Computed values

## Sr2La2NiW2O12 (R-3m)
DFT (PBEsol) results
remark: doubtful
reciprocal of the direction-averaged inverse hole effective mass: 2.008 m₀

## PdGe2 (Cmce), +3% uniaxial strain along [001]
DFT (r2SCAN) results
length of lattice vector a: 11.51 angstrom
cell length b: 5.945 angstrom
lattice parameter c: 6.161 angstrom
crystal density: 7.934 g cm⁻³
nearest-neighbor distance averaged over all atoms: 2.591 angstrom
shortest Ge–X distance (X in the first shell): 2.568 angstrom

## LaCeCu2Si2 (P-6m2)
DFT (PBEsol) results
electron spin polarization in an energy window around EF: 31.30 %
highest spin magnetic moment among all atomic sites: 0.390 μB

## Ti3NbRu3Co (P4mm)
CHGNet 0.3.0 (machine-learned potential) results
compression modulus: 183 GPa

## Fe5Si (P-3m1)
PET-OMat-S (machine-learned potential) results
compression modulus: 166 GPa

## Ba2SiS4 (barium orthothiosilicate) (Ama2)
TM results
electron effective mass m*: 0.93 m₀

## AgNi3Cu2 (P-3m1)
PET-OMat-S (machine-learned potential) results
shear modulus (VRH average): 61.16 GPa
E_Hill: 162.2 GPa
elastic constant C11: 256.7 GPa
elastic constant C12: 108.7 GPa
elastic constant C13: 97.62 GPa
elastic constant C33: 279.5 GPa

## Na2CdGeS4 (I-42m)
hybrid DFT (HSE06) results
computed Eg: 2.73 eV

## CaZrN2 (Imma)
PET-OMAD-S (machine-learned potential) results
V/N: 12.8 Å³ per atom

## Mg2SiO4 (dimagnesium silicate) (P-3m1), -1.6% biaxial strain in the (0001) plane
PBEsol+D3(BJ) results
computed lowest direct band-gap energy E_dir: 4.929 eV
lab value: unstrained Mg2SiO4 (forsterite, Pnma): band gap 7.8 eV

## CdZn5SSe5 (P3m1)
PET-MAD-S 1.6 (machine-learned potential) results
shear modulus (VRH average): 25.93 GPa
E_Hill: 68.01 GPa
elastic constant C11: 95.76 GPa
elastic constant C12: 44.08 GPa
elastic constant C13: 36.67 GPa
elastic constant C33: 115.6 GPa

## Pb2BiTaO6 (C2/m)
DFT (PBEsol) results
reciprocal of the direction-averaged inverse hole effective mass: 0.473 m₀

## Sr2MnO3 (C2/c), -2% biaxial strain in the (001) plane
DFT (PBEsol) results
remark: not the ground state
V/N: 14.9 Å³ per atom

## TiTaSTe3 (P3m1), on the lattice of ZrTaSTe3
PBEsol+DMFT results
max. long-lived d moment (PM state): 0.129 μB
highest instantaneous on-site magnetic moment of the d electrons: 1.537 μB
ratio of the quasiparticle effective mass to the band mass: 1.054

## MnFe3 (R-3m), +2.4% uniaxial strain along [0001], other dimensions held
DFT (PBEsol) results
N(E) within ~0.2 eV of EF: 1.233 states/eV per atom
average electron speed at the Fermi level: 2.609 10⁵ m/s
electron spin polarization in an energy window around EF: 53.56 %
highest spin magnetic moment among all atomic sites: 2.033 μB
uniaxial normal stress (compression negative): 8.666 GPa

## Ir4Ni5Pt (Amm2)
DFT (PBEsol) results
crystal density: 16.82 g cm⁻³
nearest-neighbor distance averaged over all atoms: 2.560 angstrom
length of lattice vector a: 3.724 angstrom
cell length b: 3.723 angstrom
lattice parameter c: 17.91 angstrom
average nearest-neighbor distance at the 12-coordinate Ir site: 2.601 angstrom

## Al7N3Sb2As2 (P1)
SevenNet-l3i5 (machine-learned potential) results
compression modulus: 86 GPa

## C6H4ClNO (P2_1)
r²SCAN+D3(BJ) results
V/N: 11.5 Å³ per atom

## SrMg2Sb2O8 (R-3), +2.25% biaxial strain in the (0001) plane
hybrid DFT (HSE06) results
computed Eg: 3.54 eV

## tetragonal tungsten monoboride, +1.5% uniaxial strain along [100]
DFT (r2SCAN) results
R at 589 nm: 62.92 %
refractive index at a wavelength of 589 nm: 3.716
extinction coefficient at 589 nm: 4.225
refractive index at a wavelength of 193 nm: 2.395
extinction coefficient at 193 nm: 2.587

## C7H4Cl2O (P2_1), at 2 GPa
DFT-LDA results
V/N: 10.2 Å³ per atom
lab value: C7H4Cl2O (P21) at ambient pressure: volume 12.56 Å³/atom (120 K, diffraction)

## Pd6CuAuIn2 (P-1), +0.8% biaxial strain in the (001) plane
DFT (r2SCAN) results
V/N: 15.9 Å³ per atom

## CsVN2 (Fd-3m), -1% uniaxial strain along [110]
hybrid DFT (HSE06) results
computed Eg: 1.26 eV

## InAl3NSb3 (R3m)
DFT-LDA results
formation enthalpy: -0.11 eV per atom